Simulation summary

Formula; Symmetry; Method; Result; measured
CeIr2B2C; I4/mmm; r2SCAN; bulk modulus B0 238 GPa; -
Sr4RhTaO8; Cmmm; r2SCAN; "ratio of bulk modulus to shear modulus 1.85; longitudinal acoustic velocity 6.16 km/s; sound velocity vT (shear mode) 3.45 km/s; mean sound velocity vm 3.84 km/s; T_Debye 474 K; minimum lattice thermal conductivity κ_min 1.2 W/(m K)"; -
zirconium rhodium boride ZrRhB4; Pbam, #55; r2SCAN; "avg. Bader vol. (Zr) 11.8 Å³; avg. Bader vol. (Rh) 13.4 Å³; avg. Bader vol. (B) 8.0 Å³"; -
Sc2Rh5Ga intermetallic; Pbam, #55; r2SCAN; "color coordinate L* 76; color coordinate a* -1; CIELAB b* -5; chroma (C*ab) 5"; -
GdTiGe; P4/nmm; r2SCAN; "plasma frequency 2.27 eV; Fermi-surface rms average of vF 3.66 ×10⁵ m/s; resistivity–mean free path product (ρλ) 36.3 ×10⁻¹⁶ Ω m²; smallest intraband plasma frequency 0.22 eV; largest intraband plasma frequency 2.78 eV; ρ0λ along the best axis 24.3 ×10⁻¹⁶ Ω m²"; -
Ba2RhAg2 intermetallic; C2/m, #12; r2SCAN; "avg. Bader vol. (Ba) 29.9 Å³; avg. Bader vol. (Rh) 26.2 Å³; avg. Bader vol. (Ag) 30.1 Å³"; -
1T-PdSe2; P-3m1; r2SCAN+rVV10; volume per atom 19.9 Å³ per atom; PdSe2 (Pbca): volume 21.20 Å³/atom (diffraction)
La6Al2GeS14; P3, #143; r2SCAN; "avg. Bader vol. (La) 20.8 Å³; avg. Bader vol. (Al) 5.0 Å³; avg. Bader vol. (Ge) 12.2 Å³; avg. Bader vol. (S) 28.4 Å³"; -
CaMgInSn intermetallic; Pmmm, #47; r2SCAN; "unscreened plasma energy of the conduction electrons 6.26 eV; minimum Drude plasma frequency over polarization directions 5.67 eV; position of the lowest plasmon resonance 11.90 eV; −Re(ε)/Im(ε) at a wavelength of 633 nm 1.0; absorptance averaged over the solar spectrum in the opaque limit 27 %; visible transmittance T_vis at a film thickness of 10 nm 26 %"; -
La2YRhPd2Sn3; Amm2; r2SCAN; Fermi-level density of states 0.36 per eV per atom; -
Sc2CuAl9 intermetallic; P4/mmm, #123; r2SCAN; "electric field gradient (EFG) Vzz at scandium nuclei 0.07 ×10²¹ V/m²; EFG asymmetry parameter η at the Sc site 0.00; absolute value of the nuclear quadrupole coupling constant of scandium 0.382 MHz; max. NQR freq. (Sc) 0.082 MHz; electric field gradient (EFG) Vzz at copper nuclei 0.98 ×10²¹ V/m²; EFG asymmetry parameter η at the Cu site 0.00"; -
beta-lanthanum scandium borate; -; r2SCAN; "La 5d PDOS per atom integrated over occupied states 1.1; La 5d-band center vs. VBM (occupied states) -3.35 eV; La 4f PDOS per atom integrated over occupied states 0.2; La 4f-band center vs. VBM (occupied states) -2.31 eV; Sc 3d PDOS per atom integrated over occupied states 1.1; Sc 3d-band center vs. VBM (occupied states) -3.16 eV"; -